LiW2BO8 (space group P21) by r²SCAN => volume 11.8 Å^3/atom
LaCrN₂ (space group #43) by r²SCAN => volume 14.2 Å^3/atom
W₂Co₃Be (space group #63), non-spin-polarized by r²SCAN => volume 11.3 Å^3/atom
Hf₃AlN (space group #63) by r2SCAN+rVV10 => volume 16.5 Å^3/atom
Li2MgGeS4 (space group I-4) by r²SCAN => volume 20.9 Å^3/atom
Cr2CoB2 (space group Immm) by r²SCAN => volume 8.8 Å^3/atom
SrOs₂O₆ (space group #155) by r²SCAN => volume 12.6 Å^3/atom
LiAlSi₂N₄ (space group #82) by r²SCAN => volume 9.6 Å^3/atom
Cs₂HgSe₂ (space group #55) by r2SCAN+rVV10 => volume 40.0 Å^3/atom; vs experiment: volume 39.83 Å³/atom (100 K, diffraction)
Li₃BO₃ (space group #62) by r2SCAN+rVV10 => volume 9.1 Å^3/atom; vs experiment: Li3BO3 (P21/c): volume 8.74 Å³/atom (diffraction)
La(OH)3·H2O (space group Cm) by r2SCAN+D4 => volume 9.6 Å^3/atom
MnCu4Te2 (space group R-3m) by r2SCAN+rVV10 => volume 17.8 Å^3/atom